Calculations on CuMgZr in P4/nmm with DFT (r2SCAN) yield a volume of 18.6 Å³/atom.

With HSEsol, we obtain for ordered Cd0.5Zn0.5S in Cm a volume of 21.8 Å³/atom.

Calculations on BeLiO4V in I-4 with DFT (r2SCAN) yield a volume of 11.0 Å³/atom.

With DFT (r2SCAN), we obtain for InMn in P6/mmm a volume of 21.3 Å³/atom.

With DFT (PBEsol), we obtain for Hg4PbSe5 in Imm2 a volume of 30.6 Å³/atom.

Calculations on NaAgZnSiTe4 in I-4 with DFT (LDA) yield a volume of 29.4 Å³/atom.

Calculations on LuMo5 in P4/mmm (-0.5% uniaxial strain along [100]) with PET-OMAD-S (machine-learned potential) yield a volume of 16.5 Å³/atom.

With PBEsol+D3(BJ), we obtain for BGaLi2S4 in I-4 a volume of 16.5 Å³/atom.

Calculations on zincblende gallium bismuthide in F-43m with DFT (PBEsol) yield a volume of 31.7 Å³/atom.

Calculations on cubic boron arsenide in F-43m with PBEsol0 yield a volume of 13.4 Å³/atom. As measured, it has a volume of 13.63 Å³/atom (diffraction).

Calculations on L12 InPt3 with r²SCAN-L yield a volume of 16.6 Å³/atom. Experimentally, InPt3 (Pm-3m) has a volume of 15.86 Å³/atom (diffraction).

With DFT (r2SCAN), we obtain for Cd2Hg2S3Se in C2 a volume of 26.5 Å³/atom.

With DFT (PBEsol), we obtain for LiLu2NbO6 in R3 a volume of 12.4 Å³/atom.

With optB88-vdW, we obtain for B2NRh2Sr in I4/mmm (at 10 GPa) a volume of 12.2 Å³/atom.

With DFT (r2SCAN), we obtain for Al6CuRh in Fm-3m a volume of 14.5 Å³/atom.

Calculations on Al2SiZr in Cmcm with PET-MAD-S 1.6 (machine-learned potential) yield a volume of 16.8 Å³/atom.

With r²SCAN+SOC, we obtain for Nb2Ta4W3 in P-3m1 a volume of 17.2 Å³/atom.

With DFT (PBEsol), we obtain for BaMg2P2 in P-3m1 a volume of 24.5 Å³/atom.

With PET-MAD-S 1.6 (machine-learned potential), we obtain for Cd4ZnSTe4 in R3m a volume of 31.7 Å³/atom.

Calculations on gallium monoxide (GaO) in Immm with PET-OMat-S+D3(BJ) (machine-learned potential) yield a volume of 13.7 Å³/atom.

Calculations on AgBSe2 in Cc (at 4 GPa) with DFT (PBEsol) yield a volume of 18.5 Å³/atom.

Calculations on GeSi3Ta4Zr4 in I4mm with DFT (PBEsol) yield a volume of 17.9 Å³/atom.

With hybrid DFT (HSE06), we obtain for Cl4CuNa3 in I-42m a volume of 27.1 Å³/atom.

With SevenNet-l3i5 (machine-learned potential), we obtain for CdHf5 in P4/mmm a volume of 22.3 Å³/atom.